| formula | symmetry | system | method | remark | result | measured |
|---|---|---|---|---|---|---|
| rhombohedral FrCoF6 | R-3 | lattice parameters set to FrRhF6 values | r²SCAN+rVV10 | - | computed band gap 0.4 eV | - |
| trigonal Ga3AlP2Sb2 | P3m1 | - | optPBE-vdW | - | density of states N(E) averaged over approximately E_F ± 0.2 eV 0.053 states/eV per atom | - |
| triclinic CuBiW2O8 | P1 | (001)-plane biaxial strain: -1% | DD-r²SCANH | - | computed band gap 2.4 eV | unstrained CuBiW2O8 (P1): band gap = 1.8 eV (powder, UV-visible absorption) |
| Sc4AlGaN2 | P-6m2 | - | DFT (PBEsol) | without LO-TO splitting | highest-frequency Γ mode without LO–TO splitting 474 1/cm | - |